First-principles data

PBE0@PBE gives ordered In₀.₇₅Ga₀.₁₂₅Al₀.₁₂₅N [Pm] a calculated direct band gap of 1.681 eV.
PBEsol predicts that MoAl₄ [Immm] (on the lattice of MoGa4) has an average nearest-neighbor distance of 2.428 Å and a mean bond length between the Al site and its 7 nearest neighbours of 2.591 Å.
PBEsol predicts that LaPt5 [P6/mmm] (+3% biaxial strain in the (0001) plane, other dimensions held) has a total energy per atom referenced to zero strain of 40.64 meV per atom and a direction-averaged in-plane stress σip (positive for tension) of 11.13 GPa.
r²SCAN gives Cu₂SnS₃ [Cm] (Cm order) a ΔHf of -0.36 eV atom⁻¹. When Cu2SnS3 (phase not stated) is measured, the formation enthalpy is -263.79 kJ/mol (298 K, from measured reaction enthalpy plus reference data).
PBEsol gives Fe₂AsO₅ [Imma] a ΔHf of -1.21 eV atom⁻¹.
PBEsol gives ordered Cd₀.₅Zn₀.₅O [P3m1] (-0.75% biaxial strain in the (0001) plane) a strain perpendicular to the (0001) plane of 0.745 %.
PBE predicts that AlCd₂ [I4/mmm] has an electronic density of states near the Fermi level (within about 0.2 eV) of 0.349 states/eV per atom and an average Fermi velocity of 11.76 10⁵ m/s.
PBE+U gives Na₂Mn₃PdO₆ [P1̄] a ΔHf of -1.54 eV atom⁻¹.
PBE predicts that AgLi₃Se₂ [Cmme] has an electron band mass of 0.36 m_e.
PBE+D3(BJ) predicts that ordered AlSe₀.₆₂₅S₀.₃₇₅ [P3m1] (on the lattice of Ga8Se5S3) has a minimum optical phonon frequency ω_min at the Γ point (imaginary modes negative) of 18.35 cm-1.
GFN1-xTB (tight binding) predicts that ordered Zr₀.₂₅Ti₀.₇₅O₂ [C222] (+3% uniaxial strain along [001], other dimensions held) (remark: doubtful) has a mh* (harmonic average over directions) of 2.952 m_e.
MACE-MPA-0 (machine-learned potential) gives ordered Cd₀.₅Zn₀.₅GeO₃ [R3] an atomic volume of 11.1 A^3/atom.
LDA gives hexagonal Pd₂Si an atomic volume of 13.6 A^3/atom. In experiments on it, the volume is 13.94 Å³/atom (diffraction).
GFN1-xTB (tight binding) gives β-Si₃N₄ [P6₃/m] (+1.6% uniaxial strain along [0001]) an electron band mass of 1.34 m_e. In experiments on Si3N4 (amorphous), the electron mass is 0.5 m_e (film, approximate value).
PBEsol+U gives MnNiTi₂O₆ [R3] a largest local spin magnetic moment μ_spin of 4.487 μ_B.
PBE gives ordered Sc₀.₂In₀.₄Al₀.₄N [R3m] a ΔHf of -0.76 eV atom⁻¹.
PBEsol gives ordered Mg₂Sn₀.₅Si₀.₅O₄ [P3m1] a ρ of 3.912 g cm⁻³, an average nearest-neighbor distance of 1.863 Å, a cell parameter a of 6.024 Å, a c-axis length of 5.025 Å and a mean bond length between the Sn site and its 4 nearest neighbours of 1.960 Å.
optB88-vdW gives B₂AsSb [R3m] (+2% uniaxial strain along [0001], other dimensions held) a total energy per atom referenced to zero strain of 5.186 meV per atom and an axial stress under uniaxial loading (tensile positive) of 5.049 GPa.
r²SCAN predicts that ScInAlN3 [P-3m1] (P-3m1 order with 17% unlike pairs) has a mh* (harmonic average over directions) of 0.626 m_e and an E − E(P3̄m1 order, 33% unlike pairs) of -6.277 meV per atom.
mBJ gives Be₂GaN₂Cl [P6̄m2] an electron band mass of 0.79 m_e.
GLLB-SC gives ordered Sc₀.₇₅In₀.₂₅N [Cmmm] (-2.4% biaxial strain in the (001) plane) a mh* (harmonic average over directions) of 0.584 m_e.
PBE predicts that YRu₃SnSi [P6̄m2] (+3.6% biaxial strain in the (0001) plane, other dimensions held) has a calculated band-gap energy of 0.00 eV.
PBE+D3 predicts that AgLaO2 [R-3m] has an electron band mass of 0.36 m_e.
r²SCAN predicts that Cr₃Ir [Pm3̄n] (+1.6% uniaxial strain along [110], other dimensions held) (remark: doubtful) has a total energy per atom referenced to zero strain of 4.210 meV per atom.
PBE gives KNaNiF₄ [Fmm2] (+1% biaxial strain in the (110) plane) a largest local spin magnetic moment μ_spin of 1.586 μ_B, a total energy per atom referenced to zero strain of 0.412 meV per atom and a direction-averaged in-plane stress σip (positive for tension) of 0.755 GPa.
PBEsol predicts that TaSiC₂ [P3m1] (+3% biaxial strain in the (0001) plane) has an electronic density of states near the Fermi level (within about 0.4 eV) of 0.278 states/eV per atom, a total energy per atom referenced to zero strain of 23.33 meV per atom and a direction-averaged in-plane stress σip (positive for tension) of 10.28 GPa.
PBEsol predicts that KHgCl₃ [Pm3̄m] has an isotropic Poisson ratio (VRH) of 0.373, a speed of sound (longitudinal, polycrystalline) of 3.433 km s⁻¹, a transverse sound velocity vt of the polycrystalline aggregate of 1.544 km s⁻¹ and a Debye temperature (elastic) of 169.4 K.
LDA gives HfS₂ [P6₃mc] an atomic volume of 21.0 A^3/atom.
SevenNet-l3i5 (machine-learned potential) gives SrRuSe₃ [Pm3̄m] an atomic volume of 25.6 A^3/atom.
r²SCAN predicts that HfZrN2 [P4/mmm] (-2% uniaxial strain along [100]) has an atomic volume of 11.7 A^3/atom.
revPBE predicts that a two-dimensional crystal of BiSb₃Se₆ (+0.75% biaxial strain in its plane) has a valence band maximum below the vacuum level of 5.40 eV.
PBE gives ordered Hg₀.₅Cd₀.₅Se [P3m1] an atomic volume of 30.4 A^3/atom.